| compound | space group | case | observed | theory | remark | result |
|---|---|---|---|---|---|---|
| rock-salt tin monoselenide | - | - | SnSe (Pnma): transverse speed of sound 1250 m/s, or 1.25 km/s (ultrasonic pulse echo), Debye temperature 189 K (polycrystal, calorimetric, T^3 term of the low-temperature heat capacity); SnSe (α, Pnma): longitudinal speed of sound 2717 m/s | LDA | - | polycrystalline P-wave velocity 4.090 km s⁻¹; transverse sound velocity vt of the polycrystalline aggregate 2.261 km s⁻¹; elastic-constant Debye temperature TD 254.5 K |
| SrPbHf2S4O2 | Imm2 | - | - | HSE06 | - | theoretical band gap 2.15 eV |
| Ta2WSiC4 | P3m1 | -1.6% biaxial strain in the (0001) plane | - | MACE-MPA-0 (machine-learned potential) | - | strain energy Es 4.776 meV/atom; avg. in-plane stress (+ = tension) -3.906 GPa |
| YPt4Ag | F-43m | - | - | SCAN | doubtful: it includes the strain energy of another functional's geometry | E_form -0.88 eV per atom |
| BeZn4S3Te2 | R3m | under biaxial strain of +1% in the (10-10) plane | - | HSE06 | - | theoretical band gap 1.26 eV |
| MnNi5 | P-6m2 | - | - | r2SCAN | - | DOS within ~0.2 eV of EF 1.205 states/eV per atom; spin polarisation of the electronic states near the Fermi level -75.16 %; maximum site-projected spin moment 3.561 μB |
| GaNbO4 | P2/c | - | - | optPBE-vdW | - | theoretical minimum direct band gap 3.140 eV |
| PbSe2 (lead diselenide) | Pa-3 | under biaxial strain of -1.2% in the (111) plane | - | PBEsol | without LO-TO splitting | maximum zone-center phonon frequency (no LO-TO splitting) 265 cm^-1 |
| ordered Cu2Si0.5Ge0.5Se3 | Cm | - | - | revTPSS | doubtful: it includes the strain energy of another functional's geometry | mixing energy relative to Cu2GeSe3 and Cu2SiSe3 in the Imm2 structure -1.747 meV/atom |
| CaGeBr4 | C2/m | - | - | r2SCAN+rVV10 | without LO-TO splitting | maximum zone-center phonon frequency (no LO-TO splitting) 234 cm^-1 |
| ordered Mg0.5Cd0.25Zn0.25O | P-4m2 | - | - | r2SCAN | - | lowest zone-center optical phonon frequency (negative if imaginary) 78.89 cm^-1; average κL at 300 K 22.94 W m⁻¹ K⁻¹; κL perpendicular to c at 300 K 28.86 W m⁻¹ K⁻¹; lattice contribution to the c-axis thermal conductivity at 300 K 11.10 W m⁻¹ K⁻¹; direction-averaged lattice contribution to the thermal conductivity at 300 K with every element isotopically pure 24.49 W m⁻¹ K⁻¹ |
| BaAgI5Br | P1 | - | - | PET-OMAD-S (machine-learned potential) | - | E_form -0.87 eV per atom |
| Mo2W2Se7S | Cm | -1.5% uniaxial strain along [001] | - | PET-MAD-S 1.6+D3(BJ) (machine-learned potential) | - | average volume per atom 20.2 Å³ per atom |
| TaNbW2 | P2/m | - | - | PBEsol | - | compression modulus 257 GPa |
| KLaS2 (potassium lanthanum sulfide) | R-3m | +3% strain applied along the [1-100] axis | - | HSE06 | - | theoretical minimum direct band gap 3.818 eV; strain energy Es 5.835 meV/atom; axial stress under uniaxial loading (tensile positive) 2.145 GPa |
| B6Si | R-3m | - | - | LDA | - | DOS within ~0.4 eV of EF 0.136 states/eV per atom |
| PtAl6Ge2 | P-62m | - | - | PET-OMAD-S (machine-learned potential) | - | arithmetic mean of the Voigt and Reuss shear moduli 40.95 GPa; VRH Young's modulus 107.0 GPa; C11 159.4 GPa; C12 81.91 GPa; C13 51.61 GPa; C33 145.6 GPa |
| Ag2HgSnS2Te2 | Fmm2 | - | - | PET-OMAD-S (machine-learned potential) | - | arithmetic mean of the Voigt and Reuss shear moduli 11.58 GPa; VRH Young's modulus 32.15 GPa; isotropic Poisson ratio (VRH) 0.388; polycrystalline P-wave velocity 3.170 km s⁻¹; transverse sound velocity vt of the polycrystalline aggregate 1.356 km s⁻¹; elastic-constant Debye temperature TD 150.0 K |
| CdIn4P4Se | R3m | [1-100]–[11-20] shear strain: +3.6% | - | HSE06 | - | average nearest-neighbor distance 2.546 angstrom; smallest first-neighbour distance of phosphorus 2.516 angstrom; longest P–neighbour distance in the first coordination sphere 2.577 angstrom |
| Hf4CN2 | I4/mmm | - | - | optB86b-vdW | doubtful: it includes the strain energy of another functional's geometry | E_form -1.46 eV per atom |
| Hg2ZnSeTe2 | Cm | - | - | r2SCAN | - | average volume per atom 31.0 Å³ per atom |
| CuInSSe | I212121 | - | - | LDA | without LO-TO splitting | maximum zone-center phonon frequency (no LO-TO splitting) 311 cm^-1 |
| VTa2W3 | P4/mmm | - | - | optB88-vdW | - | DOS within ~0.2 eV of EF 0.794 states/eV per atom |
| Ba2ZnAu | P3m1 | - | - | r2SCAN | - | out-of-plane (c-axis) ρλ product 17.71 10⁻¹⁶ Ω m² |
| MoCo4 | I4/m | - | - | r2SCAN | - | DOS within ~0.2 eV of EF 0.793 states/eV per atom; spin polarisation of the electronic states near the Fermi level -74.81 %; maximum site-projected spin moment 1.578 μB |
| AlZr2Au3 | P4/mmm | - | - | HSE06 | - | theoretical band gap 0.00 eV |
| Si2GeGa | Cm | - | - | PET-OMAD-S (machine-learned potential) | doubtful: it relaxed to a cell whose proportions differ from the given one's by over 8% | compression modulus 50 GPa |
| TaW3Si8 | Pmmm | - | - | AM05 | - | E_form -0.52 eV per atom |
| PtSe2 (platinum diselenide) | R-3m | under an applied pressure of 0.5 GPa | PtSe2 (1T, P-3m1): band gap 0.62 eV (film, bilayer, scanning tunneling spectroscopy) | rVV10 | - | theoretical band gap 0.00 eV |
| TaPt2Ag | I4/mmm | - | - | r2SCAN | - | resistivity ρ at 300 K 34.7 μΩ-cm |
| Sc3Al3P2O6 | C2/m | - | - | PBEsol | - | compression modulus 129 GPa |
| CsGeH3 | R3m | - | - | r2SCAN | without LO-TO splitting | maximum zone-center phonon frequency (no LO-TO splitting) 1738 cm^-1 |